tetragonal ordered Sc₀.₆Ga₀.₄N (space group I4/mmm), under biaxial strain of +3% in the (100) plane by PET-MAD-S 1.6 (machine-learned potential) → mean atomic volume 11.1 Å^3/atom
tetragonal Ti₂CO₂ (space group I4̄m2), under biaxial strain of +1.2% in the (110) plane by PBE+D3(BJ) → mean atomic volume 12.7 Å^3/atom
Ti3Co3Ge2Si (space group P-6), -2% biaxial strain in the (0001) plane by PBEsol → theoretical bandgap energy 0.00 eV
cubic molybdenum (Mo) (space group Im3̄m), at 6 GPa by r²SCAN → mean atomic volume 15.4 Å^3/atom; vs measured: Mo (Im-3m) at ambient pressure: volume = 15.58 Å³/atom (diffraction)